Calculated properties

## Ag2HgSiSe4 (space group I-42m)
HSE06 results
calculated direct band gap: 1.00 eV

## tetragonal silver zinc tin sulfide (space group #121)
HSE06 results
calculated direct band gap: 1.40 eV
theoretical density: 4.72 g/cc
energy above the lowest-energy combination of other phases: 19 meV per atom
experiment: Ag2ZnSnS4 (pirquitasite, I-4): density 4.822 g/cm³ (calculated from X-ray cell, X-ray diffraction)

## monoclinic Br6GdRb3 (space group #5)
HSE06 results
calculated direct band gap: 5.63 eV
calculated electronic band gap Eg with SOC included: 5.39 eV

## orthorhombic AuK3Sn4 (space group #59)
HSE06 results
calculated direct band gap: 0.95 eV
calculated electronic band gap Eg with SOC included: 0.81 eV

## orthorhombic CFLaN2 (space group #63)
HSE06 results
calculated direct band gap: 3.95 eV
calculated electronic band gap Eg with SOC included: 3.95 eV

## Ir2S7 (space group P21/m)
HSE06 results
calculated direct band gap: 1.99 eV

## orthorhombic Lu2O5Zr (space group #63)
HSE06 results
calculated direct band gap: 5.93 eV

## trigonal ordered AuIn0.5Ga0.5O2 (space group #164)
HSE06 results
calculated direct band gap: 2.70 eV

## trigonal As2Cl9Cs2Rb (space group #164)
HSE06 results
calculated direct band gap: 3.16 eV

## monoclinic sodium triphosphate (space group #15)
r2SCAN results
calculated direct band gap: 5.60 eV

## triclinic ordered Ge0.3125Si0.6875 (space group #1)
HSE06 results
calculated direct band gap: 1.41 eV

## rhombohedral CaO6Rb2Se2 (space group #166)
HSE06 results
calculated direct band gap: 6.01 eV
calculated electronic band gap Eg with SOC included: 5.95 eV
theoretical density: 3.90 g/cc
energy above the lowest-energy combination of other phases: -18 meV per atom

## tetragonal Ag2GeMgTe4 (space group #82)
HSE06 results
calculated direct band gap: 1.12 eV
calculated electronic band gap Eg with SOC included: 0.90 eV

## double perovskite Ba2LuNbO6
HSE06 results
calculated direct band gap: 4.59 eV
calculated electronic band gap Eg with SOC included: 4.56 eV
theoretical density: 7.21 g/cc
energy above the lowest-energy combination of other phases: -59 meV per atom

## orthorhombic Mg2Se4Sn (space group #62)
HSE06 results
calculated direct band gap: 2.36 eV
calculated electronic band gap Eg with SOC included: 2.22 eV

## monoclinic potassium aluminum tetrafluoride (space group #11)
HSE06 results
calculated direct band gap: 9.54 eV

## tetragonal lithium calcium silicate (space group #121)
HSE06 results
calculated direct band gap: 7.79 eV

## monoclinic ordered Sr0.5Ca2.5PbBr8 (space group #8)
HSEsol results
calculated direct band gap: 4.93 eV
theoretical density: 3.84 g/cc
energy above the lowest-energy combination of other phases: 15 meV per atom

## tetragonal indium monosulfide (space group #139)
HSE06 results
calculated direct band gap: 1.66 eV
experiment: InS (orthorhombic, Pnnm): smallest direct gap 2.58 eV (single crystal, 10 K, optical absorption)

## monoclinic digallium triselenide (space group #15)
HSE06 results
calculated direct band gap: 2.25 eV
calculated electronic band gap Eg with SOC included: 2.20 eV
experiment: Ga2Se3 (phase not stated): band gap 1.9 eV; Ga2Se3 (α, sphalerite, F-43m): smallest direct gap 2.1 eV

## tetragonal Ag2GeMgO4 (space group #82)
HSE06 results
calculated direct band gap: 2.19 eV

## rhombohedral ordered AgI0.8Cl0.2 (space group #160)
HSE06 results
calculated direct band gap: 2.21 eV
calculated electronic band gap Eg with SOC included: 1.94 eV

## orthorhombic BaGa2Se4 (space group #66)
HSE06 results
calculated direct band gap: 2.95 eV
calculated electronic band gap Eg with SOC included: 2.70 eV

## tetragonal LiOSeY (space group #129)
HSE06 results
calculated direct band gap: 3.58 eV
calculated electronic band gap Eg with SOC included: 3.44 eV
theoretical density: 4.71 g/cc
energy above the lowest-energy combination of other phases: 21 meV per atom